## SbB6N7 (Fmm2)
PBE+D3(BJ) results
mean atomic volume: 10.1 Å^3/atom

## PbMoO3 (Pm-3m), in the PbBiO3 lattice
DFT-PBEsol results
B_0: 51 GPa

## ordered In0.5Ga0.5N (P3m1)
vdW-DF results
remark: doubtful: the gap is so narrow that the bands may be crossed or inverted
calculated energy band gap: 0.10 eV
experiment: In0.5Ga0.5N (alloy, wurtzite, P63mc): band gap 1.75 eV (film, 295 K, optical absorption)

## Ba2HfZrO6 (P4/mmm), -1.5% strain applied along the [110] axis
DFT-PBEsol results
mean atomic volume: 14.3 Å^3/atom

## SnPb2SeTe2 (Imm2)
DFT-PBE results
mean atomic volume: 33.5 Å^3/atom

## FePt3 (P4/mmm), external pressure of 3 GPa
PW91 results
magnetic moment: 0.00 μB/atom
experiment: FePt3 (disordered, Fm-3m) at ambient pressure: saturation moment per atom 1 μB (disordered by plastic deformation, 24.9 at.% Fe)

## YSiGeNbO8 (I-4m2)
revTPSS results
m_h* (harmonic average over directions): 3.063 m_e

## RuPtNi6 (Pmm2)
PET-OMat-S (machine-learned potential) results
remark: without LO-TO splitting
highest-frequency Γ mode without LO–TO splitting: 261 cm-1

## Cs2NaInCl6 (Fm-3m), -1.6% biaxial strain in the (001) plane
optB88-vdW results
remark: doubtful
m_h* (harmonic average over directions): 1.539 m_e

## MgCdZnO3 (P3m1), +1.5% uniaxial strain along [0001]
revPBE+D3 results
strain energy per atom: 1.444 meV per atom
stress along the uniaxial loading direction (positive for tension): 2.358 GPa

## rutile stannic oxide
DFT (LDA) results
theoretical density: 6.993 g/cm3
mean nearest-neighbour (NN) spacing: 2.047 Å
cell parameter a: 4.730 Å
c: 3.199 Å
avg. NN distance at the Sn site (6 neighbors): 2.055 Å
experiment: density 6950 kg/m³, or 6.95 g/cm³ (tetragonal, 293 K), a = 4.738, c = 3.187 Å (tetragonal)

## vanadium(III) oxide (Pnma), in the Ti2O3 lattice
DFT-PBE results
electronic DOS in a window of about ±0.4 eV centered on the Fermi energy: 0.718 states/eV per atom
spin polarization near the Fermi level: 66.71 %
largest local magnetic moment (spin contribution): 1.704 μB
experiment: unstrained V2O3 (C2/c): ordered moment 1.2 μB (for V, neutron diffraction)

## ErMnCu4Sn (Pnma)
DFT-PBE results
cell parameter a: 8.223 Å
lattice constant b: 5.100 Å
c: 10.65 Å

## RuSb4 (P21/c)
PET-MAD-S 1.6 (machine-learned potential) results
lowest Γ-point phonon frequency excluding acoustic modes (imaginary reported as negative): 70.66 cm-1

## GeSc2SeTe3 (Imm2)
DFT-r2SCAN results
calculated energy band gap: 0.42 eV

## PdCo5GeSi5 (Pmm2)
MACE-MPA-0 (machine-learned potential) results
heat of formation: -0.35 eV/atom

## ordered Si0.5Ge0.5 (Cm), biaxial ε_∥ = +0.8%, (010) plane
GFN1-xTB (tight binding) results
strain energy per atom: 1.381 meV per atom
direction-averaged in-plane stress σ_ip (positive for tension): 1.185 GPa

## CaCdO2 (P4/mmm), biaxial ε_∥ = +2.4%, (001) plane
PET-OMAD-S (machine-learned potential) results
strain energy per atom: 10.29 meV per atom
direction-averaged in-plane stress σ_ip (positive for tension): 4.905 GPa

## Tl2TaNbS5O (Pmmm), external pressure of 3 GPa
DFT-PBE results
remark: doubtful
total DOS at the Fermi energy: 0.211 states/eV per atom

## ScGa2In3N6 (C2/m), +1% strain applied along the [001] axis
DFT-PBEsol results
mean atomic volume: 11.4 Å^3/atom

## CuGa2SiN4 (P-6m2)
DFT-PBE results
electronic DOS in a window of about ±0.2 eV centered on the Fermi energy: 0.166 states/eV per atom

## MgAg6Cl8 (Fm-3m)
GFN1-xTB (tight binding) results
G_Hill: 12.72 GPa
E_VRH: 35.50 GPa
elastic tensor component C11: 91.79 GPa
elastic tensor component C12: 38.72 GPa
elastic tensor component C44: 7.39 GPa

## ordered CdS0.6Se0.4 (R3m)
PET-OMAD-S+D3(BJ) (machine-learned potential) results
lowest Γ-point phonon frequency excluding acoustic modes (imaginary reported as negative): 21.64 cm-1

## Y4As2Te3 (P-6m2)
DFT-PBEsol results
mean atomic volume: 30.1 Å^3/atom

## ordered W0.5Mo0.5N (P3m1), (0001) in-plane biaxial strain of -3%, no out-of-plane cell relaxation
DFT-PBE results
electronic DOS in a window of about ±0.2 eV centered on the Fermi energy: 0.335 states/eV per atom
strain energy per atom: 53.13 meV per atom
direction-averaged in-plane stress σ_ip (positive for tension): -29.60 GPa

## AgCuSnBi (P3m1)
WC results
calculated energy band gap: 0.00 eV

## Nb4WSi5 (R-3m)
DFT-r2SCAN results
theoretical density: 6.931 g/cm3
mean nearest-neighbour (NN) spacing: 2.543 Å
cell parameter a: 3.621 Å
c: 44.04 Å
avg. NN distance at the Nb site (6 neighbors): 2.570 Å

## InAl2Sb2As (Imm2)
DFT (LDA) results
electron effective mass m*: 0.07 m_e

## CrCoSb4 (P2/m)
DFT-PBEsol results
magnetic moment: 0.31 μB/atom

## cubic perovskite cesium lead trichloride, external pressure of 2 GPa
PET-MAD-S 1.6+D3(BJ) (machine-learned potential) results
G_Hill: 11.42 GPa
E_VRH: 30.80 GPa
elastic tensor component C11: 75.71 GPa
elastic tensor component C12: 13.09 GPa
elastic tensor component C44: 4.89 GPa
Voigt-Reuss-Hill Poisson ratio ν_VRH: 0.349
experiment: CsPbCl3 (Pm-3m) at ambient pressure: C44 5.04 GPa (by ultrasound); CsPbCl3 (cubic perovskite, Pm-3m) at ambient pressure: shear modulus 5.67 GPa (323 K, Hill average of single-crystal constants, pulse ultrasonic elastic constants), Poisson's ratio 0.373 (single crystal, 323 K, isotropic Hill average from single-crystal elastic constants, ultrasonic pulse)

## Ca2TiSiO6 (Fm-3m), -1.2% strain applied along the [001] axis
DFT-PBE results
mean atomic volume: 10.4 Å^3/atom
experiment: unstrained Ca2TiSiO6 (Fm-3m): volume 10.17 Å³/atom (diffraction)

## ordered NiSn0.25Si0.75 (R3)
DFT-r2SCAN results
mean atomic volume: 12.5 Å^3/atom